Simulation summary

Task: estimate the PBE result for delafossite AgFeO2 [No. 166].
Answer: maximum local magnetic moment 3.60 Bohr magnetons, magnetization 0.00 T and magnetic energy difference ΔE = E_other − EFM (lowest-energy other order) -153 meV per magnetic atom

Task: estimate the PBE result for KMn2F7 [No. 2].
Answer: maximum local magnetic moment 3.33 Bohr magnetons, magnetization 0.59 T and magnetic energy difference ΔE = E_other − EFM (lowest-energy other order) 10 meV per magnetic atom

Q: What does r²SCAN+U give for KCrF6 [R-3] (remark: the magnetic order is undecided)?
A: The maximum local magnetic moment is 0.87 Bohr magnetons, the magnetization is 0.11 T and the magnetic energy difference ΔE = E_other − EFM (lowest-energy other order) is 0.0 meV per magnetic atom.

Q: What does r²SCAN+rVV10 give for Eu(PF6)Cl [P4/nmm] (remark: the magnetic order is undecided)?
A: The maximum local magnetic moment is 6.82 Bohr magnetons, the magnetization is 0.64 T and the magnetic energy difference ΔE = E_other − EFM (lowest-energy other order) is 0.0 meV per magnetic atom.

Q: What does r²SCAN+U give for Mn2O3 [Pca21]?
A: The maximum local magnetic moment is 3.41 Bohr magnetons, the magnetization is 0.00 T and the magnetic energy difference ΔE = E_other − EFM (lowest-energy other order) is -10 meV per magnetic atom.
Experimentally, Mn2O3 (Pbca) has an ordered moment of 3.5 μB (for Mn, 2 K, neutron powder diffraction).

Task: estimate the PBE result for TiVF6 [No. 163].
Answer: maximum local magnetic moment 1.87 Bohr magnetons, magnetization 0.34 T and magnetic energy difference ΔE = E_other − EFM (lowest-energy other order) 17 meV per magnetic atom

Q: What does PBE give for CsMn2F6 [No. 227]?
A: The maximum local magnetic moment is 3.76 Bohr magnetons, the magnetization is 0.68 T, the magnitude of the spin polarization at the Fermi level is 100 % and the magnetic energy difference ΔE = E_other − EFM (lowest-energy other order) is 28 meV per magnetic atom.

Q: What does PBE give for D022 VPd3 [No. 139]?
A: The maximum local magnetic moment is 1.06 Bohr magnetons, the magnetization is 0.00 T, the magnitude of the spin polarization at the Fermi level is 0.0 % and the magnetic energy difference ΔE = E_other − EFM (lowest-energy other order) is -31 meV per magnetic atom.

Task: estimate the r2SCAN result for KMnSb2 [P4/nmm].
Answer: maximum local magnetic moment 4.07 Bohr magnetons, magnetization 0.00 T, magnitude of the spin polarization at the Fermi level 0.0 % and magnetic energy difference ΔE = E_other − EFM (lowest-energy other order) -148 meV per magnetic atom

Task: estimate the r2SCAN result for BaLaCoO4 [No. 65] (remark: the magnetic order is undecided).
Answer: maximum local magnetic moment 2.72 Bohr magnetons, magnetization 0.00 T, magnitude of the spin polarization at the Fermi level 0.0 % and magnetic energy difference ΔE = E_other − EFM (lowest-energy other order) -3 meV per magnetic atom

Q: What does r²SCAN+U+rVV10 give for Cs2AgCrCl6 [No. 164]?
A: The maximum local magnetic moment is 2.77 Bohr magnetons, the magnetization is 0.00 T and the magnetic energy difference ΔE = E_other − EFM (lowest-energy other order) is -1 meV per magnetic atom.

Q: What does r²SCAN+U give for Be2CrF6 [No. 87]?
A: The maximum local magnetic moment is 2.92 Bohr magnetons, the magnetization is 0.00 T and the magnetic energy difference ΔE = E_other − EFM (lowest-energy other order) is -144 meV per magnetic atom.

Q: What does r2SCAN give for Na3Fe2S4 [No. 8]?
A: The maximum local magnetic moment is 3.33 Bohr magnetons, the magnetization is 0.00 T and the magnetic energy difference ΔE = E_other − EFM (lowest-energy other order) is -211 meV per magnetic atom.

Task: estimate the r2SCAN result for La2Mn3O9 [Cmmm].
Answer: maximum local magnetic moment 2.33 Bohr magnetons, magnetization 0.00 T and magnetic energy difference ΔE = E_other − EFM (lowest-energy other order) -67 meV per magnetic atom

Task: estimate the r2SCAN result for La2Co2O5 [No. 26].
Answer: maximum local magnetic moment 2.36 Bohr magnetons and magnetization 0.00 T

Q: What does r2SCAN give for Rb2Mn2CrS4 [No. 46]?
A: The maximum local magnetic moment is 4.04 Bohr magnetons, the magnetization is 0.00 T and the magnetic energy difference ΔE = E_other − EFM (lowest-energy other order) is -290 meV per magnetic atom.

Q: What does r2SCAN give for MnRhAs [No. 62]?
A: The maximum local magnetic moment is 3.91 Bohr magnetons, the magnetization is 0.97 T and the magnitude of the spin polarization at the Fermi level is 12 %.
In experiments on MnRhAs (hexagonal Fe2P-type, P-62m), the ordered moment is 3.55 μB (for Mn, 6 K, neutron diffraction).

Task: estimate the r²SCAN+U result for CuMn2F6 [P21/c] (remark: the magnetic order is undecided).
Answer: maximum local magnetic moment 4.23 Bohr magnetons, magnetization 1.02 T and magnetic energy difference ΔE = E_other − EFM (lowest-energy other order) -38.1 meV per magnetic atom

Task: estimate the r²SCAN+U result for double perovskite Ba2NiMoO6.
Answer: maximum local magnetic moment 1.72 Bohr magnetons, magnetization 0.00 T and magnetic energy difference ΔE = E_other − EFM (lowest-energy other order) -14 meV per magnetic atom
As measured, it has an ordered moment of 2.04 μB (for Ni, by neutron diffraction, on a powder).

Q: What does r²SCAN+rVV10 give for Hf3TiBi5 [No. 193]?
A: The maximum local magnetic moment is 0.73 Bohr magnetons, the magnetization is 0.00 T, the magnitude of the spin polarization at the Fermi level is 0.0 % and the magnetic energy difference ΔE = E_other − EFM (lowest-energy other order) is -13 meV per magnetic atom.

Q: What does PBE give for Rb2Mn3Cl12 [No. 69]?
A: The maximum local magnetic moment is 3.23 Bohr magnetons, the magnetization is 0.27 T, the magnitude of the spin polarization at the Fermi level is 100 % and the magnetic energy difference ΔE = E_other − EFM (lowest-energy other order) is 56 meV per magnetic atom.

Task: estimate the r²SCAN+rVV10 result for KNiCl3 [No. 74].
Answer: maximum local magnetic moment 1.52 Bohr magnetons, magnetization 0.00 T and magnetic energy difference ΔE = E_other − EFM (lowest-energy other order) -196 meV per magnetic atom

Q: What does r²SCAN+rVV10 give for CrSn2TaO6 [No. 146]?
A: The maximum local magnetic moment is 2.37 Bohr magnetons, the magnetization is 0.00 T and the magnetic energy difference ΔE = E_other − EFM (lowest-energy other order) is -2 meV per magnetic atom.

Q: What does r²SCAN+U give for LiV2O5 [No. 11]?
A: The maximum local magnetic moment is 0.59 Bohr magnetons, the magnetization is 0.00 T and the magnetic energy difference ΔE = E_other − EFM (lowest-energy other order) is -7 meV per magnetic atom.